First-principles data

Ba2Fe2O5 (P4/mmm), spins up-down-up-down; DFT-HSE06 (remark: doubtful); energy relative to the parallel start -223.8 meV per Fe atom
tungsten indium oxide WInO$_4$ (#164), -3% biaxial strain in the (10-10) plane; DFT-r2SCAN (remark: doubtful); hole mass (harmonic mean over directions) 2.916 m_e
ilmenite-type ZnSnO3 (R-3); PBE0@PBE; computed smallest direct gap 4.155 eV; vs experimental value: band gap 3.7 eV (powder, optical absorption)
beta-MoGe2 (I4/mmm), -0.8% uniaxial strain along [110]; rSCAN; density of states within about 0.2 eV of the Fermi level 0.169 states/eV per atom; mean Fermi velocity 4.179 10⁵ m/s
Ni$_2$AuCuSn$_4$ intermetallic (#162); HSE12s (remark: doubtful: it includes the strain energy of another functional's geometry); energy relative to the P-3m1 order 9.116 meV/atom
In$_4$Al$_3$N$_2$As$_5$ (#160); DFT-r2SCAN; density 5.061 g/cm³; mean distance to the nearest neighbour 2.324 Å; lattice constant a 3.951 Å; lattice constant c 68.64 Å; mean distance from the N site to its 4 nearest neighbours 2.257 Å
sodium lithium yttrium phosphide NaLi$_2$YP$_2$ (#164); DFT-PBEsol; elastic constant C13 22.87 GPa; elastic constant C33 54.07 GPa; elastic constant C44 54.72 GPa; Poisson's ratio (Hill average) 0.132; longitudinal speed of sound in a polycrystal 6.059 km/s; transverse speed of sound in a polycrystal 3.946 km/s
TiMo$_2$SSe$_5$ (#156); DFT-HSE06 (remark: doubtful: it includes the strain energy of another functional's geometry); energy of formation -0.71 eV/atom
calcium manganese iodide Ca$_2$MnI$_6$ (#162); rev-vdW-DF2 (remark: doubtful); mean electron mass 2.74 m_e
Ru2PtAl3 (P4/mmm); SCAN; density of states within about 0.2 eV of the Fermi level 0.443 states/eV per atom
C$_{10}$H$_8$ClP$_3$ (#2); HSE06+D3(BJ); computed smallest direct gap 2.574 eV; hole mass (harmonic mean over directions) 1.838 m_e; shear modulus (Hill average) 2.34 GPa; Young's modulus (Hill average) 6.45 GPa; Poisson's ratio (Hill average) 0.378
NiAu2 (Cmmm), Cmmm order; MACE-MPA-0 (machine-learned potential); bulk modulus 143 GPa
Na$_4$Y$_2$ScInSe$_8$ (#12); DFT-r2SCAN; energy of formation -1.70 eV/atom
hafnium zirconium palladium antimonide Hf$_3$Zr$_3$PdSb$_2$ (#189), +1.5% biaxial strain in the (0001) plane; DFT-r2SCAN; lattice constant a 7.902 Å; lattice constant c 3.638 Å; density 9.784 g/cm³; mean distance to the nearest neighbour 2.864 Å; shortest distance from Zr to its first shell of neighbours 3.013 Å; longest distance from Zr to its first shell of neighbours 3.638 Å
CH$_3$SiNO (#62), at 2 GPa; DD-r2SCANH; computed smallest direct gap 9.014 eV
Cu$_7$Ag intermetallic (#187), -0.75% biaxial strain in the (10-10) plane; GFN1-xTB (tight binding); volume 14.5 Å³/atom